First-principles data

PBE+D3(BJ) predicts that TaWS4 (Cm) (+3.6% [100] uniaxial strain) has a lattice constant a of 12.48 Å, a lattice constant b of 3.223 Å, a lattice constant c of 11.21 Å, a density of 7.377 g/cm³, a mean distance to the nearest neighbour of 2.430 Å and a shortest distance from W to its first shell of neighbours of 2.409 Å.
DFT (PBEsol) predicts that monoclinic NaOH (ε_biax = +1.5% in the (010) plane) has a lattice constant a of 3.458 Å, a lattice constant b of 3.354 Å, a lattice constant c of 5.740 Å, a density of 2.086 g/cm³, a mean distance to the nearest neighbour of 1.421 Å and a shortest distance from H to its first shell of neighbours of 0.978 Å. Experimentally, unstrained NaOH (Cmcm) has a density of 2.03 g/cm³.
DFT (PBE) predicts that MoSiC2 (R3m) has a lattice constant a of 3.113 Å, a lattice constant c of 16.77 Å, a density of 5.240 g/cm³, a mean distance to the nearest neighbour of 1.937 Å, a shortest distance from C to its first shell of neighbours of 1.879 Å and a longest distance from C to its first shell of neighbours of 2.024 Å.
DFT (r2SCAN) gives SnGeS3Se (P1) (ε_biax = -1.5% in the (001) plane) a lattice constant a of 5.748 Å, a lattice constant b of 5.855 Å, a lattice constant c of 6.296 Å, a density of 3.730 g/cm³, a mean distance to the nearest neighbour of 2.279 Å and a shortest distance from Se to its first shell of neighbours of 2.356 Å.
DFT (PBEsol) gives WSnO4 (Pnna) (-1% biaxial strain in the (100) plane) a lattice constant a of 5.613 Å, a lattice constant b of 11.63 Å, a lattice constant c of 4.931 Å, a density of 7.565 g/cm³, a mean distance to the nearest neighbour of 1.908 Å and a shortest distance from Sn to its first shell of neighbours of 2.182 Å. Measurements on WSnO4 (Pnna) find a = 5.627, b = 11.649, c = 4.997 Å (diffraction, on the paper's own axes).
DFT (PBEsol) predicts that V6GaSn (Pm-3) (no spin) has a lattice constant a of 4.814 Å, a density of 7.354 g/cm³ and a mean distance to the nearest neighbour of 2.382 Å.
DFT (PBEsol) gives InCuO (Cmme) a lattice constant a of 5.946 Å, a lattice constant b of 8.509 Å, a lattice constant c of 4.038 Å, a density of 6.320 g/cm³ and a mean distance to the nearest neighbour of 1.992 Å.
DFT (r2SCAN) predicts that Ruddlesden-Popper Sr2SnO4 (I4/mmm) (ε_biax = +2% in the (001) plane) has a lattice constant a of 4.144 Å, a lattice constant c of 12.50 Å, a density of 5.537 g/cm³, a mean distance to the nearest neighbour of 2.153 Å, a shortest distance from O to its first shell of neighbours of 2.046 Å and a longest distance from O to its first shell of neighbours of 2.072 Å. Experimentally, unstrained Sr2SnO4 (K2MgF4 type, I4/mmm) has a = 4.037, c = 12.53 Å.
DFT (PBEsol) predicts that AuTlTe2 (I-4m2) has a lattice constant a of 3.753 Å, a lattice constant c of 16.23 Å, a density of 9.538 g/cm³, a mean distance to the nearest neighbour of 2.862 Å, a shortest distance from Au to its first shell of neighbours of 2.678 Å and a longest distance from Au to its first shell of neighbours of 2.678 Å.
DFT (PBEsol) predicts that RhCd2 (P4/mmm) (ε_biax = +0.8% in the (001) plane) has a lattice constant a of 4.553 Å, a lattice constant c of 2.978 Å, a density of 8.816 g/cm³, a mean distance to the nearest neighbour of 2.720 Å, a shortest distance from Cd to its first shell of neighbours of 2.720 Å and a longest distance from Cd to its first shell of neighbours of 3.219 Å.
DFT (PBE) gives β-NiZn (Pm-3m) a lattice constant a of 2.887 Å, a density of 8.564 g/cm³, a mean distance to the nearest neighbour of 2.500 Å, a shortest distance from Ni to its first shell of neighbours of 2.500 Å and a longest distance from Ni to its first shell of neighbours of 2.500 Å. Experimentally, it has a = 2.914 Å (β, CsCl type, high-temperature phase, above 890°).
DFT (PBE) predicts that BaPd2P2 (P4/mmm) has a lattice constant a of 4.301 Å, a lattice constant c of 5.688 Å, a density of 6.503 g/cm³, a mean distance to the nearest neighbour of 2.635 Å, a shortest distance from P to its first shell of neighbours of 2.397 Å and a longest distance from P to its first shell of neighbours of 2.462 Å. Measurements on BaPd2P2 (P4/mmm) find a = 4.256, c = 5.647 Å (CeMg2Si2 type, powder).